Formula	Space group	Case	experiment	Method	Remark	Computed smallest direct gap [eV]
Ca2VN3	C2/c	(001) surface, 5.7 Å film	-	PBE0	-	3.398
trigonal Rb2SnF6	#164	(11-20) face, 9.3 Å film	-	DFT-HSE06	-	7.099
tetragonal NaAg2SbS4	#121	(100) face, 12.1 Å film	-	PBE+D3(BJ)	-	1.128
rhombohedral BiInSe2Te	#160	-	-	DFT-PBEsol	-	1.082
tetragonal ScIn3Te4	#121	(100) face, 12.4 Å film	-	DFT-HSE06	-	0.803
orthorhombic ordered PbZr0.5Ti0.5O3	#38	(010) face, 8.0 Å film	-	DFT (LDA)	-	2.704
zinc-blende ZnS	#216	(110) face, 5.7 Å film	bulk ZnS (sphalerite, F-43m): band gap 3.54 eV (298 K)	DFT-HSE06	-	3.678
orthorhombic GeSe	-	2D sheet, 2 layers	GeSe (Pnma): smallest direct gap 1.52 eV (nanostructure, 4 layers, diffuse reflectance)	DFT (LDA)	-	0.919
GaSb	-	(11-20) thin film, about 8 Å thick	-	DFT-PBE	-	1.324
orthorhombic ordered Ga0.5Al0.5As	#31	(110) face, 7.2 Å film	-	HSE06@PBE	-	1.359
orthorhombic NaBiS2	#43	-	NaBiS2 (alloy, Fm-3m): band gap 1.4 eV (nanostructure, optical absorption)	DFT-PBE	-	1.350
rhombohedral LiAlPI	#160	(11-20) face, 6.3 Å film	-	r2SCAN+D3(BJ)	doubtful: the cells may differ in a second way, such as a distortion that only some of them made, so their differences needn't come from the stated change	1.736